Calculations on MgGaI₃ (R3̄) with HSE06 hybrid DFT yield a calculated band-gap energy of 3.12 eV.

Calculations on KBe4As3 (P4/mmm) with r2SCAN meta-GGA yield a ΔEf of -0.36 eV per atom.

Calculations on HgIBr (I212121) with r²SCAN+rVV10 yield a total magnetic moment per atom of 0.00 μ_B/atom.

With r²SCAN+D4, we obtain for α-thorium tetrachloride a total magnetic moment per atom of 0.00 μ_B/atom.

Calculations on Ga₃AsO₆ (P3̄) with HSE06 hybrid DFT yield a calculated minimum direct energy gap of 5.23 eV.

Calculations on Pb2MgTeO6 (R3) with r2SCAN meta-GGA yield a ΔEf of -1.62 eV per atom.

With r²SCAN, for the best-conducting or the mean polarisation, we obtain for HfMoSi (P6̄2m) a lowest plasmon excitation energy (polarization-averaged or polarized along the best-conducting direction) of 20.74 eV.

With GW (G0W0 from r²SCAN), we obtain for Sr₂GaNbO₆ (I4/m) a calculated band-gap energy of 5.46 eV. Experiment gives it a band gap of 3.8 eV (powder, diffuse reflectance).